Calculated properties

HSE predicts that BiCuSeO (space group P4/nmm) (-3% biaxial strain in the (110) plane, other dimensions held) has a calculated Eg^dir of 1.702 eV. HSE06@PBE gives GeSi3O8 (space group Pmmm) (+0.8% biaxial strain in the (001) plane) a calculated Eg^dir of 5.756 eV. HSE predicts that trigonal Al2NP (space group P3m1) (+2% biaxial strain in the (0001) plane, other dimensions held) has a calculated Eg^dir of 0.316 eV. HSE06@PBE gives orthorhombic Pb4HfZrSn2O12 (space group Amm2) (+1% biaxial strain in the (100) plane) a calculated Eg^dir of 3.565 eV. Experiment gives Ga4PAs3 (alloy, F-43m) a band gap of 1.72 eV (film, photoluminescence). PBE0@PBE predicts that Ga4PAs3 (space group Pmm2) has a calculated Eg^dir of 2.264 eV. HSE06@PBE predicts that monoclinic BiTe2 (space group C2/m) has a calculated Eg^dir of 0.707 eV. PBE0 predicts that In6P4SbAs (space group Cm) has a calculated Eg^dir of 1.575 eV. PBE0@PBE gives tetragonal In2GaAlP4 (space group I-4) (+2% biaxial strain in the (100) plane) a calculated Eg^dir of 2.682 eV. Experiment gives Si (Cmcm) a smallest direct gap of 1.39 eV (powder, optical absorption edge). GW (G0W0 from PBE) predicts that open-framework Si (Si24) (space group Cmcm) (remark: doubtful: the step to a band edge, which was taken from another method's bands, may not hold here) has a calculated Eg^dir of 1.082 eV. Measurements on unstrained CdS (P63mc) find a band gap of 2.42 eV. mBJ gives wurtzite CdS (space group P63mc) (+2.4% uniaxial strain along [0001], other dimensions held) a calculated Eg^dir of 2.649 eV. GW (G0W0 from PBE) gives trigonal LaYO3 (space group P3m1) a calculated Eg^dir of 5.930 eV. PBE0@PBE predicts that Hf2ZrS6 (space group R-3) has a calculated Eg^dir of 3.113 eV. Experiment gives unstrained GaInO3 (β-Ga2O3 type, C2/m) a band gap of 3.3 eV (approximate). optB88-vdW gives rhombohedral GaInO3 (space group R3c) (+3% biaxial strain in the (0001) plane) a calculated Eg^dir of 1.150 eV. HSE predicts that tetragonal TaVO5 (space group I4mm) has a calculated Eg^dir of 1.310 eV. As measured, Cd0.5Zn0.5S0.5Se0.5 (wurtzite, P63mc) has a band gap of 2.45 eV (film, 300 K, optical transmission). PBE0 predicts that trigonal CdZnSSe (space group P3m1) (-0.75% biaxial strain in the (0001) plane) has a calculated Eg^dir of 2.481 eV. GW (G0W0 from PBEsol) predicts that cubic AlB3N4 (space group P-43m) (+4.5% uniaxial strain along [111]) has a calculated Eg^dir of 4.928 eV.